First-principles data

Formula	Symmetry	System	Method	Remark	Result	lab value
Y2AuCuGe2	P3m1	-	AM05	-	atomic volume 19.3 Å³/atom	-
V4SnB2Se	P-6m2	lattice fixed to that of V4SnC2Se	MS2	-	DOS near E_F (about ±0.2 eV) 0.544 states/eV per atom	-
MgY4Ga3	P4/mmm	-	DFT-LDA	-	atomic volume 22.0 Å³/atom	-
MgZn2F6	P-31m	at p = 4 GPa	SevenNet-l3i5+D3(BJ) (machine-learned potential)	-	atomic volume 11.0 Å³/atom	-
Sc2TiC2	C2/c	-	r2SCAN meta-GGA	-	calculated density 3.725 g/cc; mean nearest-neighbour distance 2.163 angstrom; lattice parameter along the a axis 5.547 angstrom; b-axis lattice constant 9.876 angstrom; unit cell dimension c 5.537 angstrom; cell angle beta (conventional cell) 108.0 deg	-
H3F2	P1	at p = 6 GPa	PET-OMAD-S+D3(BJ) (machine-learned potential)	-	atomic volume 7.4 Å³/atom	-
HfSi	Cmcm	-	HSE06 hybrid DFT	-	DOS near E_F (about ±0.2 eV) 0.198 states/eV per atom	-
MgCN2	R-3m	under biaxial strain of -0.5% in the (11-20) plane	SevenNet-0 (machine-learned potential)	-	ΔE vs. the undeformed cell 0.438 meV atom⁻¹; mean in-plane stress σ_∥ (positive = tensile) -1.258 GPa	-
MgAl2HfO6	R3	-	r2SCAN meta-GGA	-	static dielectric constant 12.5	-
Fr2MoCuI6	Fm-3m	-	HSE06 hybrid DFT	not the ground state	lattice parameter along the a axis 11.58 angstrom; calculated density 5.849 g/cc; mean nearest-neighbour distance 3.099 angstrom; d_min(Cu–first shell) 2.954 angstrom; largest Cu–ligand distance in the first coordination shell 2.954 angstrom	-
SrAlO3	Pm-3m	+3% shear strain between [110] and [001]	HSE06 hybrid DFT	-	DOS near E_F (about ±0.2 eV) 0.469 states/eV per atom; ΔE vs. the undeformed cell 2.490 meV atom⁻¹; shear stress τ 2.519 GPa	-
Zn2CdHgS3Se	Amm2	+2.25% biaxial strain in the (100) plane, other dimensions held	r2SCAN meta-GGA	-	ΔE vs. the undeformed cell 10.68 meV atom⁻¹; mean in-plane stress σ_∥ (positive = tensile) 3.116 GPa	-
Ta3Sn	P4/mmm	-	HSE06 hybrid DFT	-	formation enthalpy -0.08 eV atom⁻¹	-
La2Mn2O3Se2	I4/mmm	-	WC	-	maximum spin magnetic moment on a single atom 3.969 μ_B	ordered moment 4.5 μB (tetragonal layered, for Mn, neutron powder diffraction)
Ge5Si	I-4m2	-	r2SCAN meta-GGA	-	computed VBM–CBM gap 0.66 eV	-
TaNi6Ga	P4/mmm	-	MACE-MPA-0 (machine-learned potential)	without LO-TO splitting	highest optical phonon frequency at Γ 249 1/cm	-